DFT results

thallium sesquioxide (Pnma, no. 62) | DFT (r2SCAN) | volume 15.2 Å3/atom; vs experimental value: Tl2O3 (Ia-3): volume 14.61 Å³/atom (diffraction)
Sn4MoTi (I4/mcm, no. 140) | DFT (r2SCAN) | ρ_calc 7.90 g cm⁻³ | cohesive energy 3.99 eV atom⁻¹ | density of states at the Fermi level 0.318 per eV per atom
ZnLi7B3N6 (C2, no. 5) | r²SCAN+rVV10 | calculated VBM–CBM gap 3.35 eV
Al3CuMn4 (I4/mmm, no. 139) | DFT (r2SCAN) | ρ_calc 5.64 g cm⁻³ | cohesive energy 3.66 eV atom⁻¹ | density of states at the Fermi level 0.565 per eV per atom
PtLa4BaSi4 (Cmcm, no. 63) | DFT (r2SCAN) | ρ_calc 6.07 g cm⁻³ | ΔE vs. competing phases 57 meV atom⁻¹ | cohesive energy 5.02 eV atom⁻¹ | density of states at the Fermi level 0.56 per eV per atom
SiH2F2 (Amm2, no. 38) | optB86b-vdW | net magnetic moment μ 0.00 μ_B/atom
Lu2ZnTiO6 (R3) | DFT (r2SCAN) | calculated VBM–CBM gap 3.52 eV
Ga2Ni3LiO8 (R-3m, no. 166) | hybrid DFT (HSE06) | electronic band gap at the HSE06 level 1.59 eV
VAgLiO4 (Imma, no. 74) | DFT (r2SCAN) | volume 12.4 Å3/atom
magnesium chromate (Cmcm, no. 63) | PBEsol, fully quasi-harmonic | average linear CTE at 300 K from full quasi-harmonic PBEsol calculations 11.5 ppm/°C
WOCl3 (P-421m) | hybrid DFT (HSE06) | calculated lowest direct bandgap 1.43 eV
caesium antimonide (Pm-3m, no. 221) | DFT-PBE | net magnetic moment μ 0.00 μ_B/atom